Computed values

Calculations on Cd3Mg2O8Sn3 in P4mm with LDA yield a calculated band-gap energy of 0.00 eV.

Calculations on Cs2GeI6Sn in P4/m (uniaxial [001] strain of -2%) with LAK yield a calculated E_g (direct) of 0.570 eV. Measurements on Cs2GeI6Sn (alloy, R3m) find a band gap of 1.5 eV (film, optical absorption).

Calculations on wurtzite aluminum antimonide in P63mc (ε_biax = -0.5% in the (11-20) plane) with WC yield a volume of 29.4 Å^3/atom. Measurements on unstrained AlSb (F-43m) find a volume of 28.86 Å³/atom (diffraction).

With PBEsol, we obtain for chromium tantalate (CrTaO4) in Pmn21 (AFM stacking of FM (001) layers) a lattice parameter along the a axis of 3.038 Å, a b-axis lattice constant of 9.755 Å, a c-axis length of 4.694 Å, a calculated density of 7.088 g/cm³ and an average nearest-neighbour interatomic distance of 1.907 Å.

With SevenNet-0 (machine-learned potential), we obtain for AlCdInO4 in R3m (at the lattice parameters of MgInAlO4) a lowest optical phonon frequency at Γ (imaginary shown as negative) of 52.60 1/cm.

With rev-vdW-DF2, we obtain for Cr2I2OSe in Pmm2 a mean density of states in a window of roughly ±0.2 eV centred on E_F of 0.435 states/eV per atom, a DOS spin polarization near E_F of 96.87 % and a largest on-site spin moment of 3.118 Bohr magnetons.

Calculations on HfSe4Zr in P-3m1 (ε_biax = +2% in the (0001) plane) with PBE+D3(BJ) yield a lattice strain perpendicular to the (0001) planes of -0.816 %.

Calculations on a sheet of InGaS2 (+1% biaxial strain in its plane) with optB86b-vdW yield a strain energy of 1.407 meV atom⁻¹ and an average in-plane stress σ_2D (+ tensile, − compressive) of 0.857 N/m.

Calculations on Ba2HgMnS4 in P4/mmm with revPBE yield a mean density of states in a window of roughly ±0.2 eV centred on E_F of 0.228 states/eV per atom, a DOS spin polarization near E_F of -71.65 % and a largest on-site spin moment of 3.904 Bohr magnetons.

Calculations on LaRu3SbSi in P-6m2 with PBEsol yield a volume of 18.1 Å^3/atom.

With PBEsol, we obtain for WMo3O12 in Pm (remark: doubtful: it includes the strain energy of another functional's geometry) a ΔH_f of -2.03 eV atom⁻¹.

With MACE-MPA-0 (machine-learned potential), we obtain for Al5Co2MnNi2 in P4/mmm a Voigt–Reuss–Hill shear modulus of 81.83 GPa, an aggregate Young's modulus Y (VRH) of 208.4 GPa, a c11 of 236.0 GPa, a c12 of 114.4 GPa, a c13 of 126.7 GPa and a c33 of 181.3 GPa.